First-principles data

According to LAK, gamma-Ni31Si12 has an average volume per atom of 11.1 Å3/atom. As measured, it has a volume of 11.01 Å³/atom (diffraction).
According to DFT (LDA), chalcopyrite ZnSiP2 (I-42d) has an ion-clamped dielectric constant of 10.9. As measured, it has an electronic permittivity of 9.6 (in the basal plane).
According to SCAN, delta-TaN has a ΔEf of -0.90 eV per atom. In the lab, TaN (hexagonal) shows a formation enthalpy of -251 kJ/mol (298 K).
According to OFR2, β-Ga2Se3 (Cc) has an a-axis lattice constant of 6.673 Å, a lattice constant b of 11.687 Å, a c of 6.645 Å and a ∠(a, c) of 108.72 deg. When Ga2Se3 (Cc) is measured, a = 6.661, b = 11.652, c = 6.649 Å (X-ray powder diffraction, on the paper's own axes).
According to revPBE, wüstite (FeO) has an average volume per atom of 10.0 Å3/atom. Experimentally, it has a volume of 10.12 Å³/atom (298 K, diffraction).
At the BLYP level, delafossite CuGaO2 (R-3m) (remark: without LO-TO splitting) shows a top zone-centre optical mode of 655 1/cm. In experiments on it, the highest zone-centre phonon is 729 cm⁻¹ (rhombohedral delafossite, Raman spectroscopy).
According to SCAN, tetragonal URu2Si2 (I4/mmm) has a spin moment at the U site of 2.21 μB. When it is measured, the ordered moment is 0.03 μB (CeCu2Si2 type, for U).
At the revPBE+D3 level, rocksalt NaBr (Fm-3m) shows a Γ-point TO mode frequency of 151 1/cm. Measurements on NaBr (Fm-3m) find a zone-centre TO phonon of 134 cm⁻¹ (infrared reflectivity oscillator fit).
At the HSE06+D3 level, pyrite-type MnTe2 (Pa-3) (remark: D3 may have made this false) shows a calculated Eg of 0.38 eV.
According to PBE0, LaRhO3 (Pnma) (on the r2SCAN structure) has a calculated minimum direct energy gap of 2.90 eV. Experimentally, it has a band gap of 1.6 eV (perovskite, approximate value).
At the HSE06+D3 level, Ir shows a bulk modulus K of 439 GPa. Measurements on it find a bulk modulus of 355 GPa (fcc).
According to optB86b-vdW, Tl6SeI4 (P4/mnc) has an a-axis lattice constant of 9.162 Å and a c of 9.705 Å. Experiment gives it a = 9.178, c = 9.675 Å (diffraction).
At the r²SCAN with its own U and V level, spinel MnFe2O4 (Fd-3m) (r2SCAN+U relaxed structure) shows a calculated Eg of 2.55 eV. Measurements on MnFe2O4 (Fd-3m) find an optical gap of 1.5 eV (nanostructure, 6 nm, diffuse reflectance).
At the PBE0 level, monoclinic Ba3Ta2Se9 (P2_1/c) (structure from r2SCAN with the rVV10 vdW correction) shows a calculated Eg of 2.58 eV. Experimentally, it has a band gap of 1.6 eV (monoclinic Ba3TM2Se9 type, powder, 298 K, UV-vis diffuse reflectance).
At the RPBE level, orthorhombic Ag2SO4 (Fddd) shows a ΔEf of -0.75 eV per atom. Experiment gives Ag2SO4 (Fddd) a formation enthalpy of -715 kJ/mol (orthorhombic, 298 K).
At the DFT-r2SCAN level, Fe3Al (Fm-3m) shows an a-axis lattice constant of 5.785 Å. In experiments on Fe3Al (Fm-3m), a = 5.78 Å (DO3, given for 25-35 at.% Al).
At the DFT-HSE06 level, monoclinic Ca4LaO(BO3)3 (Cm) shows a bulk modulus K of 99 GPa.
At the BEEF-vdW level, triclinic CuWO4 shows a bulk modulus K of 72 GPa. As measured, it has a bulk modulus of 139 GPa (triclinic cuproscheelite, high-pressure powder x-ray diffraction).
According to revPBE+D3, Mn3Al2Si3O12 garnet (remark: D3 may have made this false) has a bulk modulus K of 166 GPa. Experiment gives Mn3Al2Si3O12 (Ia-3d) a bulk modulus of 174.2 GPa (spessartine).
According to revPBE+D3, corundum-type Ti2O3 (R-3c) has a net spin moment of 0.00 μ_B/atom.
According to DFT-r2SCAN, cubic V (Im-3m) has a shear modulus of a randomly oriented polycrystal of 29.3 GPa, a polycrystalline elastic modulus E of 83.6 GPa, a polycrystalline Poisson's ratio ν of 0.428, a second-order elastic constant C11 of 280 GPa, a second-order elastic constant C12 of 152 GPa and a second-order elastic constant C13 of 152 GPa. When V (Im-3m) is measured, the shear modulus is 47.1 GPa, the Young's modulus is 127.6 GPa (A2), the Poisson's ratio is 0.365 (isotropic mean value), the C11 is 228 GPa (cubic, single crystal, 293 K) and the C12 is 119 GPa (single crystal, 300 K).
At the DFT-HSE06 level, orthorhombic Ca2Fe2O5 (Pnma) shows a spin moment at the Fe site of 3.94 μB. In the lab, it shows an ordered moment of 4.5 μB (for Fe, 4.2 K).
According to G0W0@r²SCAN, orthorhombic Li2SiO3 (Cmc2_1) (geometry optimized with r2SCAN) has a calculated minimum direct energy gap of 9.34 eV.
At the optB86b-vdW level, CdSnP2 chalcopyrite shows an a-axis lattice constant of 5.935 Å and a c of 11.634 Å. When CdSnP2 (I-42d) is measured, a = 5.9, c = 11.513 Å (X-ray diffraction).
At the revTPSS level, linnaeite (Co3S4) shows an a-axis lattice constant of 9.321 Å. In experiments on it, a = 9.42 Å (H1_1 (spinel type), diffraction).
According to vdW-DF-cx, bunsenite (NiO) has a spin moment at the Ni site of 1.30 μB. Experimentally, it has an ordered moment of 1.9 μB (rhombohedrally distorted rocksalt, antiferromagnetic, for Ni, 7.7 K, neutron powder diffraction).
At the RPBE level, Ni2NbSn (Fm-3m) shows a ΔEf of -0.17 eV per atom.
At the RPBE level, B1 RbF shows an a-axis lattice constant of 5.923 Å. In experiments on it, a = 5.65 Å (298 K).
At the r²SCAN with independent particles and G0W0's gap level, α-BiB3O6 (geometry optimized with r2SCAN) shows an ion-clamped dielectric constant of 3.05. Experimentally, it has an electronic permittivity of 3.3 (monoclinic, single crystal, along c, 300 K, polarized IR reflectivity).
According to revPBE+D3, BaSO4 (Pnma) has an ion-clamped dielectric constant of 2.83.
According to rev-vdW-DF2, hexagonal YMnO3 (P6_3cm) has a calculated Eg of 0.55 eV. Experiment gives it an optical gap of 1.35 eV (powder, absorption edge).
According to HSEsol, antifluorite Rb2O has a calculated minimum direct energy gap of 3.55 eV.